- InSc4N5 (#87): LAK volume per atom 12.0 Å3/atom
- Co5Ni (#65): EAM (force field) volume per atom 11.1 Å3/atom
- CrMoCN (#156), -1% equibiaxial strain in (0001): r²SCAN+rVV10 volume per atom 9.1 Å3/atom
- NbTiN (#129): r2SCAN volume per atom 13.0 Å3/atom
- AsTe (#225), ε_[001] = +1%, uniaxial: r²SCAN+D3(BJ) volume per atom 25.4 Å3/atom
- Zn4Hg3Se3Te4 (#160): PBEsol volume per atom 28.3 Å3/atom
- CoPt5Zn4 (#123): r²SCAN+rVV10 volume per atom 13.8 Å3/atom
- Mo6AlSi (#123): PBEsol volume per atom 14.9 Å3/atom
- C6H10N4O (#2): PET-OMAD-S+D3(BJ) (machine-learned potential) volume per atom 9.5 Å3/atom [measured: volume 10.34 Å³/atom (123 K, diffraction)]
- CdZn6Se7 (#160): PBEsol volume per atom 23.1 Å3/atom
- Sr2HfTiSe6 (#99), at 0.5 GPa: PBEsol volume per atom 25.9 Å3/atom
- FeCo2PtNi4 (#47): PBEsol volume per atom 11.2 Å3/atom
- C2Cl4N3P (#63), at 4 GPa: r²SCAN+D3(BJ)-ATM volume per atom 16.3 Å3/atom
- YTiCl6 (#225): PBEsol volume per atom 30.9 Å3/atom
- Hg2SeTe (#121): r2SCAN volume per atom 32.5 Å3/atom
- SrSnTeO6 (#149): PBEsol volume per atom 14.6 Å3/atom